crystal	space group	case	functional	remark	result	experiment
ZrSnPtS4Se2	Cm	-	r2SCAN+rVV10	-	volume 23.3 Å³ per atom	-
W4SiC3	Fmm2	-	AM05	doubtful: it includes the strain energy of another functional's geometry	formation energy from the elements 0.11 eV atom⁻¹	-
ZrCo2P2	I4/mmm, No. 139	-	PBEsol	-	magnetic moment per atom 0.19 Bohr magnetons per atom	-
ZrSn6	Fm-3m, No. 225	-	rSCAN	doubtful: the k-mesh, or the interpolation on it, may be too coarse	electronic density of states near the Fermi level (within about 0.2 eV) 0.659 states/eV per atom	-
K2TlPO4	I-42m, No. 121	-	SevenNet-l3i5+D3(BJ) (machine-learned potential)	-	formation energy from the elements -2.00 eV atom⁻¹	-
Ga2Al	C2/m, No. 12	-	PBEsol	-	total EPC strength λ 0.841; 300 K electron mean free path 9.372 nm	-
Tl2PtBr4Cl2	I4/mmm, No. 139	-	PBEsol	-	max. Γ phonon freq. (computed cell) 331.4 1/cm	-
Cu3Al5	Amm2, No. 38	-	r2SCAN	-	bulk resistivity at room temperature 8.0 μΩ·cm	-
CrNiO3	R-3, No. 148	-	PBEsol+SOC	-	magnetic moment per atom 0.00 Bohr magnetons per atom	-
Ca3IrAl3Si2	P-62m, No. 189	-	r2SCAN	-	formation energy from the elements -0.61 eV atom⁻¹	-
Ca3SeC3	P-6m2, No. 187	under uniaxial strain of -0.75% in the [0001] direction	PBEsol	-	elastic strain energy 0.604 meV/atom; uniaxial stress σ (positive in tension) -0.950 GPa	-
In4AlGaN6	Pm, No. 6	under uniaxial strain of +1% in the [100] direction	PBEsol	doubtful: the gap is so narrow that the bands may be crossed or inverted	theoretical E_g (direct) 0.136 eV	-
VMoSb4	Cm, No. 8	-	PET-OMAD-S (machine-learned potential)	-	formation energy from the elements -0.11 eV atom⁻¹	-
Sn2ZrSe6	R-3, No. 148	-	rVV10	-	lowest zone-centre optic mode frequency (negative when imaginary) -26.33 1/cm	-
ordered Si0.5Ge0.125Sn0.375	R3m, No. 160	under biaxial strain of -1% in the (0001) plane	HSE06	-	volume 25.2 Å³ per atom	-
AgCu2I4	P-42m, No. 111	under biaxial strain of -1.2% in the (001) plane	GFN1-xTB (tight binding)	without LO-TO splitting	highest phonon wavenumber at q = 0 (without LO–TO splitting) 194 1/cm	-
ordered Zn0.5Cd0.5Se	P-4m2, No. 115	-	PET-OMAD-S+D3(BJ) (machine-learned potential)	-	volume 24.3 Å³ per atom	-
InGa4Al2Sb7	R3m	-	HSE06	-	theoretical E_g (direct) 0.738 eV	-
TlNaAg2Se2	P-3m1, No. 164	-	LMBJ	-	theoretical E_g (direct) 0.836 eV	-
RbBe4As3	P4/mmm	on the lattice of KBe4As3	evGW@r2SCAN	-	theoretical band gap E_g 1.32 eV	-
rock salt zirconium(III) nitride	-	under biaxial strain of -1.6% in the (111) plane	MACE-MPA-0 (machine-learned potential)	-	volume 12.0 Å³ per atom	unstrained ZrN (Fm-3m): volume 11.99 Å³/atom (diffraction)
nickel(III) fluoride (NiF3)	R-3c, No. 167	lattice fixed to that of PdF3	r2SCAN	-	lowest zone-centre optic mode frequency (negative when imaginary) -402.9 1/cm	-
LuAlSi2O7	C2, No. 5	-	r2SCAN	-	static dielectric constant 10.3	-
c-boron nitride	-	under uniaxial strain of +1.2% in the [111] direction	HSE06	-	theoretical E_g (direct) 10.22 eV	BN (hexagonal layered, P63/mmc): smallest direct gap 6.36 eV (film, 300 K, photocurrent excitation spectroscopy)